First-principles data

Na2CO3 (P63/mmc) (-1% biaxial strain in the (0001) plane) was studied in HSE06, where its V/N equals 12.2 Å³/atom. In experiments on unstrained Na2CO3 (C2/m), the volume is 11.39 Å³/atom (110 K, diffraction).
As4Al2NSb5 (Pm) (keeping the In4Al2NSb5 lattice) was studied in HSE06, where its calculated band gap equals 0.00 eV.